First-principles data

We ran r²SCAN on Pd4GaSi (palladium gallium silicide) (Pmc21) and found that its enthalpy of formation is -0.67 eV atom⁻¹.
When the (111) surface of Be2Ge2AsP3 (C2) is calculated with r²SCAN (remark: may be polar), the specific surface energy is 1.25 J/m².
We ran r2SCAN+rVV10 on a neutral O vacancy in ilmenite-type TlSbO3 and found that its total magnetic moment difference (cell with one vacancy minus perfect cell) is 0.00 Bohr magnetons.
When the (001) face of monoclinic Li3BN2 is calculated with r²SCAN, the specific surface energy is 0.65 J/m².
In the lab, MoO2 (P42/mnm) shows a formation enthalpy of -130 kcal/mol (tetragonal, TiO2 type, 298 K). We ran r2SCAN+U on rutile MoO2 (P42/mnm) and found that its enthalpy of formation is -2.05 eV atom⁻¹.
When Na2ZnPtO4 (P2/m) is calculated with a calculation of effective masses (r2SCAN on HSE06's structure, without spin-orbit coupling) (remark: or more), the maximum eigenvalue of the hole effective-mass tensor is 50 mₑ.
Measurements on CuBaSF (P4/nmm) find a band gap of 3.2 eV (optical measurement) and an optical gap of 3.2 eV (at about 300 K). We ran HSE06 on CuBaSF (P4/nmm) and found that its calculated lowest direct bandgap is 2.76 eV and its calculated Eg (with SOC) is 2.75 eV.
We ran r²SCAN on HfCr2 intermetallic (Fd-3m) and found that its G is 68 GPa and its modulus of elasticity is 150 GPa.
We ran the study of a defect in DD-RSH-CAM (with r2SCAN's lattice and size correction) on a Cu-on-Cd substitution in CdBe2Se3 (cadmium beryllium selenide) (Fdd2) and found that its defect acceptor level above the VBM (DD-RSH-CAM) is 1.70 eV and its min(ET − EV, EC − ET) for the deepest defect level in DD-RSH-CAM is 1.70 eV.
When AlSbSe3 (Cmc21) is calculated with HSE06, the calculated lowest direct bandgap is 2.15 eV.
When the (112) surface of Zr5Hg2In (I4/mmm) is calculated with r²SCAN, the specific surface energy is 1.66 J/m².
When MgHf3N (magnesium hafnium nitride) (Pm-3m) is calculated with r²SCAN, the total magnetic moment per atom is 0.00 μB per atom.
When the (3-2-12) face of La3Pd4 intermetallic (R-3) is calculated with GGA-PBEsol, the specific surface energy is 1.04 J/m².
When Mn5Ir2 (C2/m) is calculated with r²SCAN, the cell volume per atom is 14.0 Å³/atom.
We ran HSE06+D3 on tetradymite Bi14Te13S8 and found that its cell volume per atom is 29.6 Å³/atom.
When SrGeB2O6 (R-3) is calculated with r²SCAN, the incompressibility is 132 GPa.
When N at an interstitial site in HgSb2 (mercury antimonide) (P-3m1) is calculated with r2SCAN+rVV10, the N–host binding energy for a single guest atom is -1.90 eV, the ΔV_rel(N_i) is 15.3 Å^3 and the Δμ_tot of the cell upon incorporation of a single N atom is 0.00 Bohr magnetons.
We ran r²SCAN on CuSeCN (R3m) and found that its cell volume per atom is 19.5 Å³/atom.
When a neutral C vacancy in HfTiC2 (R-3m) is calculated with r²SCAN, the total magnetic moment difference (cell with one vacancy minus perfect cell) is 0.00 Bohr magnetons.
We ran r²SCAN on Pd4Pt4Ag intermetallic (I4/mmm) and found that its cell volume per atom is 15.3 Å³/atom.
We ran r²SCAN on the (01-12) surface of Ti11ReB24 (R-3m) and found that its workfunction is 3.86 eV.
We ran r2SCAN+rVV10 on RbZnScTe3 (rubidium zinc scandium telluride) (Cmcm) and found that its total magnetic moment per atom is 0.00 μB per atom.
We ran r2SCAN+U on interstitial Fe in CaNiVO(PO4)2 (Pnma) and found that its Fe–host binding energy for a single guest atom is -1.06 eV, its ΔV_rel(Fe_i) is 17.6 Å^3 and its Δμ_tot of the cell upon incorporation of a single Fe atom is 4 Bohr magnetons.
When chalcopyrite CdSiAs2 (temperature: 300, doping: 18) is calculated with r²SCAN, the doping-optimized p-type power factor along the most favorable axis at room temperature for a 10 fs scattering time is 12.7 μW/(cm K²) and the best-to-worst-axis S²σ ratio at room temperature, at the hole concentration that maximizes the best-axis S²σ is 1.0.